Calculated properties

We ran DFT (PBEsol) on V3CdN in Pm-3m (on the lattice of Ni3CdN) and found that its polarization-averaged intraband plasma energy is 3.895 eV, its ρ × λ (directional average) is 8.019 10⁻¹⁶ Ω m², its isotropic Poisson ratio (VRH) is 0.366, its longitudinal wave velocity of the polycrystalline aggregate is 7.709 km s⁻¹, its polycrystalline shear wave velocity is 3.542 km s⁻¹ and its θ_D from the mean sound velocity is 535.2 K.
We ran DFT (PBEsol) on SiOs in Pm-3m and found that its polarization-averaged intraband plasma energy is 6.161 eV, its ρ × λ (directional average) is 15.93 10⁻¹⁶ Ω m², its isotropic Poisson ratio (VRH) is 0.302, its longitudinal wave velocity of the polycrystalline aggregate is 5.907 km s⁻¹, its polycrystalline shear wave velocity is 3.144 km s⁻¹ and its θ_D from the mean sound velocity is 449.0 K.
We ran DFT-LDA on rhombohedral Sb in R-3m (at 1 GPa) and found that its polarization-averaged intraband plasma energy is 2.820 eV, its free-carrier plasma energy in the ab plane is 3.172 eV, its Drude ħω_p (c-axis component) is 1.932 eV, its ρ × λ (directional average) is 60.51 10⁻¹⁶ Ω m², its in-plane ρλ product is 50.06 10⁻¹⁶ Ω m² and its ρ_0λ along c is 103.9 10⁻¹⁶ Ω m².
We ran DFT (PBEsol) on LuNi2 Laves phase in Fd-3m and found that its polarization-averaged intraband plasma energy is 3.252 eV, its ρ × λ (directional average) is 15.55 10⁻¹⁶ Ω m², its isotropic Poisson ratio (VRH) is 0.313, its longitudinal wave velocity of the polycrystalline aggregate is 4.477 km s⁻¹, its polycrystalline shear wave velocity is 2.334 km s⁻¹ and its θ_D from the mean sound velocity is 322.1 K. Experimentally, LuNi2 (F-43m) has a Debye temperature of 278 K (polycrystal, calorimetric, Cp/T against T² below 4 K).
When CsCl-type RuSi in Pm-3m is calculated with DFT (PBEsol), the polarization-averaged intraband plasma energy is 5.695 eV and the ρ × λ (directional average) is 17.36 10⁻¹⁶ Ω m².
We ran DFT (PBEsol) on NaCl-type yttrium arsenide and found that its polarization-averaged intraband plasma energy is 2.542 eV, its ρ × λ (directional average) is 55.45 10⁻¹⁶ Ω m², its isotropic Poisson ratio (VRH) is 0.232, its longitudinal wave velocity of the polycrystalline aggregate is 5.203 km s⁻¹, its polycrystalline shear wave velocity is 3.075 km s⁻¹ and its θ_D from the mean sound velocity is 352.8 K.
We ran r2SCAN meta-GGA on CdSr in Pm-3m (remark: doubtful: the differences between the cells may be largely numerical noise or rounding) and found that its polarization-averaged intraband plasma energy is 5.184 eV and its ρ × λ (directional average) is 13.88 10⁻¹⁶ Ω m².
We ran DFT (PBEsol) on L12 AuAg3 in Pm-3m and found that its polarization-averaged intraband plasma energy is 8.630 eV and its ρ × λ (directional average) is 9.143 10⁻¹⁶ Ω m².
We ran r2SCAN meta-GGA on indium in I4/mmm (applied [001]–[100] shear of +3%) (remark: doubtful: the k-mesh, or the interpolation on it, may be too coarse) and found that its polarization-averaged intraband plasma energy is 10.87 eV and its ρ × λ (directional average) is 7.090 10⁻¹⁶ Ω m². In experiments on unstrained In (I4/mmm), the plasma energy is 10.9 eV (unrestricted Drude plus two-Lorentz fit).
We ran r2SCAN meta-GGA on L12 ScAl3 in Pm-3m and found that its polarization-averaged intraband plasma energy is 5.930 eV, its ρ × λ (directional average) is 13.16 10⁻¹⁶ Ω m², its isotropic Poisson ratio (VRH) is 0.175, its longitudinal wave velocity of the polycrystalline aggregate is 8.039 km s⁻¹, its polycrystalline shear wave velocity is 5.046 km s⁻¹ and its θ_D from the mean sound velocity is 642.8 K. Measurements on it find a Poisson's ratio of 0.22 (L1_2, 298 K).
When B2 AlIr is calculated with DFT (PBEsol), the polarization-averaged intraband plasma energy is 4.402 eV and the ρ × λ (directional average) is 22.76 10⁻¹⁶ Ω m².
We ran DFT (PBEsol) on ScLa3N in Pm-3m and found that its polarization-averaged intraband plasma energy is 4.398 eV, its ρ × λ (directional average) is 10.84 10⁻¹⁶ Ω m², its isotropic Poisson ratio (VRH) is 0.262, its longitudinal wave velocity of the polycrystalline aggregate is 4.222 km s⁻¹, its polycrystalline shear wave velocity is 2.398 km s⁻¹ and its θ_D from the mean sound velocity is 266.8 K.